First-principles data

compound & symmetry & system & method & remark & result & measured \\
\hline
monoclinic BaS$_2$ (barium disulfide) & C2/c, monoclinic & (010) slab, slab thickness = 9.4 Å & HSE06@PBE & - & calculated bandgap 2.87 eV & BaS2 (C2/c): band gap 2.72 eV (nanostructure, diffuse reflectance) \\
α-hafnium diantimonide(010) & - & slab thickness = 11.2 Å & HISS & doubtful & N(E) within ~0.2 eV of E$_F$ 0.267 states/eV per atom & - \\